{"formula": "cubic Cs3AsS4", "sg": "I-43m", "xc": "HSE", "calculated band-gap energy [eV]": 3.4}
{"formula": "NaBC", "sg": "P63/mmc", "xc": "r²SCAN", "shear modulus G [GPa]": 119, "E-modulus [GPa]": 280}
{"formula": "Fe3Al", "sg": "Fm-3m", "xc": "r²SCAN", "E_f [eV/atom]": -0.1, "measured": "formation enthalpy = -78 kJ/mol (assessed experimental data)"}
{"formula": "rhombohedral Cu3RhCa2", "sg": "R-3m", "xc": "r²SCAN", "E_f [eV/atom]": -0.3}
{"formula": "CsTa(PO4)2", "sg": "C2/m", "xc": "r2SCAN+rVV10", "atomic volume [A^3/atom]": 16}
{"formula": "Ruddlesden-Popper ZrSr2O4", "xc": "r2SCAN+rVV10", "calculated band-gap energy [eV]": 3.8}
{"formula": "hexagonal Hf5Si3", "sg": "P63/mcm", "case": "(10-11) facet", "xc": "r²SCAN", "surface energy per unit area [J/m^2]": 2.2}
{"formula": "tetragonal SnZn2Hf", "sg": "P4/mmm", "case": "(111) facet", "xc": "r²SCAN", "electron work function [eV]": 4.4}
{"formula": "Hf2Bi", "sg": "C2/m", "xc": "G₀W₀@HSE06 with spin-orbit coupling", "E_inv (G0W0, negative for inverted bands) [eV]": -0.88, "energy margin of the topological classification (G0W0) [eV]": 0.03}
{"formula": "GeAs2Te4", "sg": "R-3m", "case": "no spin", "xc": "r2SCAN+rVV10", "shear modulus G [GPa]": 22.5, "E-modulus [GPa]": 56.1}
{"formula": "orthorhombic FeMn", "sg": "Pmma", "xc": "r²SCAN", "atomic volume [A^3/atom]": 13}
{"formula": "orthorhombic Cu2Ba2O5", "sg": "Pna21", "case": "(001) facet", "xc": "r2SCAN+U+rVV10", "surface energy per unit area [J/m^2]": 0.6}
{"formula": "SrTeO4", "sg": "Pbcn", "xc": "r²SCAN", "atomic volume [A^3/atom]": 15, "measured": "volume = 15.40 Å³/atom (295 K, diffraction)"}
{"formula": "SrCo4B4", "sg": "P42/n", "xc": "r²SCAN", "shear strain at peak stress [%]": 20, "ideal strength τ_max for (001)[100] shear [GPa]": 18.0}
{"formula": "rhombohedral Ca3N2", "sg": "R-3c", "xc": "HSE", "calculated band-gap energy [eV]": 1.7, "measured": "Ca3N2 (α, anti-bixbyite, Ia-3): band gap = 1.55 eV"}
{"formula": "Mo15S19", "sg": "P63/m", "xc": "r²SCAN", "E_f [eV/atom]": -0.7}
{"formula": "orthorhombic MnCo2Si", "sg": "Imm2", "xc": "r²SCAN", "bulk modulus K [GPa]": 168}
{"formula": "Mg3Al2Se6", "sg": "R-3m", "xc": "diffusion Monte Carlo on cohesion (with LDA's fixed nodes)", "DMC atomization energy per atom [eV/atom]": 3.77}
{"formula": "orthorhombic Pt3CoO6", "sg": "Cmmm", "xc": "PBEsol+DMFT at 600 K", "fractional character of one magnetic ion type at the poorer band-gap edge from DMFT [%]": 0.00}
{"formula": "CaZn2P2", "sg": "P-3m1", "xc": "r²SCAN", "E_f [eV/atom]": -0.8}
{"formula": "NaAsTe2", "sg": "C2/c", "case": "reaction: release_Te", "xc": "the RPA on a reaction (on r2SCAN's orbitals)", "RPA energy change for loss of Te as the solid element [eV per Te atom]": 0.02}
{"formula": "half-Heusler SnPdTi", "sg": "F-43m", "case": "temperature: 300, doping: 20", "xc": "r²SCAN", "complexity factor (n-type, 10²⁰ carriers/cm³, 300 K)": 3.1, "best-to-worst-axis S²σ ratio at 300 K, at the electron concentration that maximises the best-axis S²σ": 1.0, "Fermi surface complexity factor at 300 K for a hole concentration of 10²⁰ cm⁻³": 2.9, "ratio of the maximum p-type power factor along the best axis to the worst-axis power factor at the same carrier concentration and 300 K": 1.0}
{"formula": "monoclinic Sn3BaS4", "sg": "Pm", "xc": "r2SCAN+rVV10", "bulk modulus K [GPa]": 39}
{"formula": "hexagonal Al3AuTa2", "sg": "P63/mmc", "xc": "r²SCAN", "bulk modulus K [GPa]": 179}
{"formula": "arsenopyrite-type RuSbTe", "sg": "P21/c", "xc": "r²SCAN", "remark": "the crystal is unstable", "Δ_rE for release of Sb(s) [eV per Sb atom]": 0.49}
{"formula": "trigonal NiAsO3", "sg": "P-31m", "case": "(10-13) facet", "xc": "r2SCAN+U", "surface energy per unit area [J/m^2]": 0.9}
{"formula": "hexagonal RuHfP", "xc": "r²SCAN", "net magnetization [μB per atom]": 0.0}
{"formula": "AgCdAlTe3", "sg": "C2221", "case": "(130) surface", "xc": "r2SCAN+rVV10", "surface energy per unit area [J/m^2]": 0.4}
{"formula": "monoclinic Al4Mn3Si2", "sg": "C2", "xc": "PBEsol+DMFT at 600 K with a fixed double counting", "relative DMFT spectral weight of the magnetic ions at the poorer gap edge (taken as 0 for no gap or a gap set by a wide band) [%]": 0.00, "DMFT average long-lived local moment per Mn atom [Bohr magnetons]": 0.60}
{"formula": "tetragonal ordered BeTe0.75Se0.25", "sg": "P-4m2", "xc": "r2SCAN+rVV10", "shear modulus G [GPa]": 46, "E-modulus [GPa]": 111}
{"formula": "rhombohedral La3Ba5Se8", "sg": "R-3m", "xc": "r²SCAN", "mass per unit volume [g/cm3]": 5.47, "energy relative to competing phases [meV/atom]": 36, "cohesion energy [eV/atom]": 4.94, "DOS(E_F) [per eV per atom]": 0.40}
{"formula": "Ag2GaAlO4", "sg": "P-3m1", "xc": "HSE", "calculated smallest valence-to-conduction band separation at the same k-point [eV]": 3.79}